Computed values

Formula, Symmetry, System, Theory, Remark, ω_max(Γ) [cm^-1], experiment
rhombohedral PtFrF6, R-3m, -, r2SCAN meta-GGA, without LO-TO splitting, 629, -
IrPdCuGa, F-43m, +1% biaxial strain in the (001) plane, HSE06 hybrid DFT, without LO-TO splitting, 213, -
trigonal Ta3NaLi2O9, P-3m1, -, MACE-MPA-0+D3(BJ) (machine-learned potential), without LO-TO splitting, 1000, -
hexagonal Al2Pt4ScY, P-6m2, -, PET-OMat-S (machine-learned potential), without LO-TO splitting, 305, -
orthorhombic Pd3Ba2, Immm, -, MACE-MPA-0 (machine-learned potential), without LO-TO splitting, 136, -
WZ indium arsenide, -, -, PET-MAD-S 1.6+D3(BJ) (machine-learned potential), without LO-TO splitting, 214, "InAs (P63mc): highest zone-centre phonon 217.2 cm⁻¹ (nanostructure, 78 K, Raman scattering)"
orthorhombic Al3AgZr4, Pmmm, -, HSE06 hybrid DFT, without LO-TO splitting, 306, -
tetragonal ordered Ge0.5Si0.5O2, I41md, +1% uniaxial strain along [110], r2SCAN meta-GGA, without LO-TO splitting, 908, -
tetragonal ordered ZrCuSiAs0.5P0.5, P4mm, -, PET-OMat-S (machine-learned potential), without LO-TO splitting, 306, -
tetragonal Ru2CaSiGe, I4mm, -, SevenNet-l3i5 (machine-learned potential), without LO-TO splitting, 373, -
HgPbZn3S3Te2, Cm, on the lattice of CdHgZn3S3Te2, DFT (PBEsol), without LO-TO splitting, 343, -
Ba2Zr2AsP, Imma, -, PET-OMAD-S (machine-learned potential), without LO-TO splitting, 273, -
tetragonal AlIn2P2As, I-4m2, -, r2SCAN meta-GGA, without LO-TO splitting, 400, -
GaAl2B2N5, R3m, -2.25% biaxial strain in the (0001) plane, DFT (PBEsol), without LO-TO splitting, 1196, -
orthorhombic ordered Mg0.25Cd0.5Zn0.25O, Amm2, -, r2SCAN meta-GGA, without LO-TO splitting, 518, -
rhombohedral CdLuPO, R-3m, -, r2SCAN meta-GGA, without LO-TO splitting, 499, -
trigonal SnZrC2, P3m1, -, DFT (PBEsol), without LO-TO splitting, 597, -
hexagonal MgLu2, P63/mmc, -, DFT (PBEsol), without LO-TO splitting, 246, -
monoclinic Ga2InBSb4, Pm, "+3% biaxial strain in the (001) plane, other dimensions held", DFT (PBEsol), without LO-TO splitting, 464, -
triclinic SiAsS, P-1, -, PET-MAD-S 1.6+D3(BJ) (machine-learned potential), without LO-TO splitting, 525, -
davemaoite (calcium metasilicate), Pm-3m, -, DFT-LDA, without LO-TO splitting, 763, -
tetragonal ordered Sr0.5Ca0.5HfN2, P4mm, +1.6% biaxial strain in the (001) plane, DFT (PBEsol), without LO-TO splitting, 753, -
trigonal Cu3FeSi6N6, P-31m, -, r2SCAN meta-GGA, without LO-TO splitting, 1302, -
Cu3Au-type Pt3V, -, -, PET-OMat-S (machine-learned potential), without LO-TO splitting, 174, -
trigonal VTa3Hf2C6, P3m1, -, PET-OMAD-S (machine-learned potential), without LO-TO splitting, 706, -
cubic InCu4Lu, F-43m, +1.2% biaxial strain in the (001) plane, PET-MAD-S 1.6 (machine-learned potential), without LO-TO splitting, 276, -
rhombohedral HfZnLa2O6, R-3, -, MACE-MPA-0 (machine-learned potential), without LO-TO splitting, 679, -
tetragonal Al8CoFeMn2, I4/mmm, -, PET-OMat-S (machine-learned potential), without LO-TO splitting, 421, -
tetragonal Pd3NiNb4Ta4, I4mm, at 6 GPa, r2SCAN meta-GGA, without LO-TO splitting, 264, -
orthorhombic AlPd2Mg2, Immm, +1% uniaxial strain along [001], EAM (force field), doubtful: it relaxed to a cell whose proportions differ from the given one's by over 8%; without LO-TO splitting, 303, -
rhombohedral Ga5N3P2, R-3m, -, r2SCAN meta-GGA, without LO-TO splitting, 521, -
rhombohedral Sc2MgTe4, R-3m, -, BEEF-vdW, without LO-TO splitting, 248, -